Calculated properties

Within GGA-PBE, the yttrium scandium aluminum nitride YScAlN₃ (P3m1, trigonal) (remark: without LO-TO splitting) is found to have a maximum zone-center phonon frequency (no LO-TO splitting) of 648 cm⁻¹.
Within PET-OMat-S (machine-learned potential), copper replacing cadmium (site 4 of 5) in magnesium cadmium telluride MgCd₅Te₆ (P3m1, trigonal) (site fraction 1/15) is found to have a substitution energy of 1.00 eV.
The (11-20) surface of CaGeSi (R3m) (5.9 Å film) was studied in GGA-PBE, where its surface energy per unit area equals 0.83 J m-2.
Within PET-OMAD-S (machine-learned potential), the (11-20) ordered HgS₀.₅Se₀.₅ surface (P3m1, trigonal) (8.5 Å thick film) is found to have a surface energy per unit area of 0.15 J m-2.
Within GGA-PBE, the indium gallium aluminum phosphide InGaAl₄P₆ (P3m1, trigonal) is found to have an electron band mass of 0.35 m₀.
Within PBE+D3(BJ), a neutral sulfur vacancy (next to 3 In) in indium gallium sulfide In₂GaS₄ (P3m1, trigonal) (28-atom simulation cell, with respect to the elemental phases) is found to have a formation energy E_f of 0.36 eV.
Within r²SCAN, the (11-20) surface of CuInSe2 (R3m) (4.1 Å film) is found to have an E_vac − E_VBM of 5.41 eV. Experimentally, CuInSe2 (I-42d) has an ionisation energy of 5.65 eV (single crystal, (011) face, photoelectron spectroscopy).
ordered Hf₀.₇₅Ti₀.₂₅O₂ (P-43m, cubic) was studied in GGA-PBE, where its lattice parameter a equals 5.074 Å.
Within rVV10, a freestanding sheet of orthorhombic plumbous oxide (2-layer slab) is found to have a cleavage energy of 0.44 J m-2.
A freestanding sheet of Zr₃Cl₂F₄ was studied in GGA-PBEsol, where its electron affinity equals 2.89 eV.
Sn (P63/mmc) was studied in LDA (remark: doubtful), where its average DOS within approximately ±0.2 eV of the Fermi level equals 0.037 states/eV per atom.
lithium bismuthate (LiBiO₃) (R-3c, rhombohedral) was studied in LDA (remark: doubtful: it includes the strain energy of another functional's geometry), where its formation energy from the elements equals -1.52 eV atom⁻¹.
Within GGA-PBEsol, TiSnSe (P3m1) is found to have an average DOS within approximately ±0.4 eV of the Fermi level of 0.620 states/eV per atom.
A neutral oxygen vacancy (next to 1 Cd and 3 Zn) in ordered Cd₀.₅Zn₀.₅O (R3m, rhombohedral) (28-atom simulation cell, with respect to the elemental phases) was studied in SevenNet-0+D3(BJ) (machine-learned potential), where its formation energy E_f equals 3.51 eV.
Tin replacing arsenic in rocksalt lanthanum monoarsenide (with 25% tin) was studied in GGA-PBEsol, where its lattice parameter a equals 6.200 Å, its mean dopant-site bond length (CN = 6) equals 3.100 Å and its relative change in volume per atom equals 4.479 %.
Within r²SCAN, Ge₃SSeTe (P3m1, trigonal) (remark: doubtful: it includes the strain energy of another functional's geometry) is found to have a formation energy from the elements of -0.07 eV atom⁻¹.
Within GGA-PBE, the (11-20) surface of K4ZnP2 (R-3m) (5.7 Å film) is found to have an E_vac − E_VBM of 2.10 eV.
A neutral gold vacancy in B11 TiAu (P4/nmm, tetragonal) (32-atom supercell, Au-rich conditions) was studied in GGA-PBE, where its formation energy E_f equals 1.87 eV.
Within PBE+D3(BJ), Bi substituting for Te (site 1 of 3) in Pt4Se5Te3 (P3m1) (1 in 9) is found to have a substitution energy of 0.24 eV.
the magnesium cobalt titanium oxide MgCoTi₂O₆ (R3, rhombohedral) was studied in rigid-ion Morse (force field), where its isotropic aggregate V_S equals 4.182 km s⁻¹ and its Debye temperature (elastic) equals 633.2 K.
A (11-20) slab of calcium cadmium arsenide CaCd₂As₂ (P-3m1, trigonal) (4.5 Å thick film) was studied in BLYP, where its electron affinity equals 3.49 eV.
Within optB88-vdW, SnSSe (Cm, monoclinic) (remark: doubtful: it includes the strain energy of another functional's geometry) is found to have a formation energy from the elements of -0.44 eV atom⁻¹.
Within LDA, ordered Cs₀.₇₅Rb₀.₂₅BaI₃ (Pm, monoclinic) (remark: doubtful: it includes the strain energy of another functional's geometry) is found to have a formation energy from the elements of -2.03 eV atom⁻¹.
A (001) slab of hafnium germanate (HfGeO₄) (I4₁/a, tetragonal) (7.8 Å thick film) was studied in HSE06@PBE, where its electron affinity equals 3.29 eV.
Within GGA-PBEsol, ordered Sc₀.₄In₀.₄Al₀.₂N (C2/m, monoclinic) is found to have a computed band gap of 1.50 eV.
Zr₃Te₂S (R32, rhombohedral) was studied in GGA-PBE (remark: doubtful: differences from other cells or methods may come from unequal k-meshes, smearings or other settings), where its incompressibility equals 104 GPa.
Within WC, SnSi2Ge3 (P3m1) is found to have an average DOS within approximately ±0.4 eV of the Fermi level of 0.087 states/eV per atom.
Within GGA-PBE, the (11-20) surface of HfTa (R-3m) (6.1 Å film) (remark: doubtful: it includes the strain energy of another functional's geometry) is found to have a surface energy per unit area of 2.01 J m-2.
Within GGA-PBE, oxygen replacing nitrogen (next to 3 Nb, 2 Ta and 1 Zr) in zirconium tantalum niobium nitride ZrTa₂Nb₃N₆ (Amm2, orthorhombic) (with 16.7% oxygen) is found to have an average DOS within approximately ±0.4 eV of the Fermi level of 0.233 states/eV per atom.
Within PET-OMAD-S (machine-learned potential), Al3GaN4 (Cm) is found to have a V/N of 10.7 Å³/atom.
Within PBE+D3, a (010) slab of silicon(IV) oxide (SiO₂) (Cc, monoclinic) (4.4 Å thick film) (remark: doubtful: it includes the strain energy of another functional's geometry) is found to have a surface energy per unit area of 0.70 J m-2. Measurements on SiO2 (phase not stated) find a mean surface energy of 0.287 J/m².
intermetallic Sc₄CuAgAl₂ (P4/mmm, tetragonal) was studied in LDA (VWN) (remark: doubtful: it includes the strain energy of another functional's geometry), where its enthalpy of mixing ΔH_mix from the Fm-3m end members Sc₂CuAl and Sc₂AgAl equals -0.802 meV atom⁻¹.